PBE run on Os(0001)-supported Os3Pd overlayer (applied strain −2%, 75 °C, 10000 Pa) finished: lowest second-layer exchange energy = 1.09 eV, activation energy for O + H = 1.66 eV, barrier height for OH + H = 0.91 eV, log₁₀(t_clean/s) = 9.83
r2SCAN run on PdAgAu [Imm2, No. 44] finished: bulk modulus K = 146 GPa
r2SCAN run on B1 SrO finished: E_f = -3.0 eV/atom [experiment: formation enthalpy -592 kJ/mol (298 K, Kubaschewski thermochemical tables)]
RPBE run on Pt3In layer on the (0001) face of ruthenium held at 170 °C and 10000 Pa finished: lowest second-layer exchange energy = 1.29 eV, activation energy for O + H = 0.60 eV, barrier height for OH + H = 0.19 eV
r2SCAN+rVV10 run on ZnInIO6 [P4_2nm, No. 102] finished: average volume per atom = 12 A^3/atom
r2SCAN+rVV10 run on zinc-blende AlP(110) surface finished: surface energy per unit area = 1.2 J/m^2
r2SCAN run on 4H-Ag [P63/mmc], (20-23) surface finished: surface energy per unit area = 1.0 J/m^2 [experiment: Ag (Fm-3m): mean surface energy 1.13 J/m² (solid-vapor interface)]
r2SCAN+rVV10 run on CaPo [Fm-3m, No. 225] finished: average volume per atom = 34 A^3/atom
r2SCAN+rVV10 run on LiHS [Ama2] finished: E_f = -0.9 eV/atom [experiment: LiHS (phase not stated): formation enthalpy -60.1 kcal/mol (298 K)]
r2SCAN+rVV10 run on Zr2GaC [P6_3/mmc, No. 194] finished: density = 6.50 g/cm3, signed distance to the hull of all other phases (positive above) = 43 meV per atom, cohesive energy of the solid = 6.52 eV/atom, electronic DOS g(EF) = 0.30 per eV per atom
PBE run on Pt2Be [Fm-3m, No. 225] finished: density = 15.87 g/cm3, signed distance to the hull of all other phases (positive above) = 61 meV per atom, cohesive energy of the solid = 5.44 eV/atom, electronic DOS g(EF) = 0.37 per eV per atom
TASK run on Na2TiCl6 [P-31m, No. 162] finished: calculated energy difference ΔEg between the smallest direct and fundamental band gaps in TASK = 0.00 eV